{"formula": "rhombohedral scandium titanium tin oxide Sc2TiSnO6", "sg": "R-3", "xc": "r2SCAN+rVV10", "volume [Å³/atom]": 13.6}
{"formula": "monoclinic Co2Fe2VO6(PO4)", "sg": "C2", "xc": "r2SCAN+U", "volume [Å³/atom]": 11.5}
{"formula": "rhombohedral copper mercury tin oxide Cu2Hg2SnO5", "sg": "R-3m", "xc": "r2SCAN+rVV10", "volume [Å³/atom]": 13.7}
{"formula": "monoclinic magnesium scandium sulfide MgSc2S4", "sg": "C2/m", "xc": "PBEsol", "volume [Å³/atom]": 18.5, "measured": "MgSc2S4 (Fd-3m): volume = 21.43 Å³/atom (diffraction)"}
{"formula": "WNiRu", "sg": "P4/nmm", "xc": "r2SCAN", "volume [Å³/atom]": 13.5}
{"formula": "tetragonal yttrium protactinium zirconium oxide YPaZr2O8", "sg": "I-4", "xc": "r2SCAN", "volume [Å³/atom]": 12.2}
{"formula": "tetragonal chromium titanium molybdenum oxide CrTiMoO6", "sg": "P42nm", "xc": "r2SCANh", "volume [Å³/atom]": 10.4}
{"formula": "Pb2TiO4", "sg": "P4/nmm", "xc": "r2SCAN+rVV10", "volume [Å³/atom]": 16.9}
{"formula": "CaLaTiNbO6", "sg": "Cc", "xc": "r2SCAN", "volume [Å³/atom]": 12.3}
{"formula": "tetragonal strontium iridium oxide Sr3IrO5", "sg": "P4/mbm", "xc": "r2SCAN", "volume [Å³/atom]": 14.8}
{"formula": "monoclinic strontium cobalt manganese nitride SrCoMnN2", "sg": "C2", "xc": "r2SCAN", "volume [Å³/atom]": 13.8}
{"formula": "Sc2MgFeRh2", "sg": "P-3m1", "xc": "PBEsol", "volume [Å³/atom]": 15.3}
{"formula": "triclinic copper vanadium oxide Cu2VO5", "sg": "P-1", "xc": "HSE06", "volume [Å³/atom]": 11.2}
{"formula": "orthorhombic iridium oxide Ir3O5", "sg": "Pmn21", "xc": "r2SCAN", "volume [Å³/atom]": 11.3}
{"formula": "tetragonal NbCuSiSb", "sg": "P4/nmm", "xc": "r2SCAN+rVV10", "volume [Å³/atom]": 16.3}
{"formula": "tetragonal copper cobalt gold selenide CuCoAuSe3", "sg": "P4/nmm", "xc": "r2SCAN+rVV10", "volume [Å³/atom]": 20.9}
{"formula": "rhombohedral magnesium nickel cobalt oxide MgNiCo3O8", "sg": "R-3m", "xc": "r2SCAN+U", "volume [Å³/atom]": 10.5}
{"formula": "monoclinic strontium vanadium antimonide Sr5VSb4", "sg": "C2", "xc": "r2SCAN", "volume [Å³/atom]": 33.9}
{"formula": "monoclinic strontium vanadium silicide SrV3Si2", "sg": "P2/m", "xc": "r2SCAN", "volume [Å³/atom]": 18.2}
{"formula": "tetragonal titanium cobalt copper carbide Ti8Co2CuC8", "sg": "I4/mmm", "xc": "r2SCAN", "volume [Å³/atom]": 10.5}
{"formula": "Cu3InO6", "sg": "R-3m", "xc": "r2SCAN", "volume [Å³/atom]": 12.8}
{"formula": "monoclinic barium copper gold oxide Ba8CuAuO8", "sg": "Cm", "case": "no spin", "xc": "r2SCAN", "volume [Å³/atom]": 21.9}
{"formula": "hexagonal europium titanium chromium arsenide EuTiCr3As5", "sg": "P-6m2", "xc": "r2SCAN", "volume [Å³/atom]": 18.7}
{"formula": "tetragonal nickel palladium thallium hydride NiPd5Tl2H2", "sg": "P4/mmm", "xc": "PBEsol", "volume [Å³/atom]": 12.9}